DFT results

GdOF (space group I4/m) / r2SCAN / E<sub>form</sub>: -3.9 eV per atom [expt.: GdOF (R-3m): formation enthalpy = -1201 kJ/mol (powder, 298 K, oxide melt drop solution calorimetry)]
ordered Rb<sub>0.5</sub>K<sub>0.5</sub>BiO<sub>2</sub> (space group C2) / r2SCAN / E<sub>form</sub>: -1.5 eV per atom
Cd<sub>3</sub>SnAs<sub>2</sub>Te<sub>2</sub> (space group Pmc2<sub>1</sub>) / PBEsol / E<sub>form</sub>: -0.2 eV per atom
Hf<sub>3</sub>P<sub>2</sub> (space group Pnma) / r2SCAN / E<sub>form</sub>: -1.3 eV per atom
SrMgTiO<sub>4</sub> (space group P4/nbm) / r2SCAN / E<sub>form</sub>: -3.0 eV per atom
CdAs<sub>2</sub>O<sub>6</sub> (space group P-31m) / r2SCAN+rVV10 / E<sub>form</sub>: -1.5 eV per atom
Na<sub>3</sub>Co<sub>2</sub>O<sub>6</sub> (space group Fdd2) / r2SCAN / E<sub>form</sub>: -1.3 eV per atom
Lu2HfO5 (space group P-1) / r2SCAN / E<sub>form</sub>: -3.8 eV per atom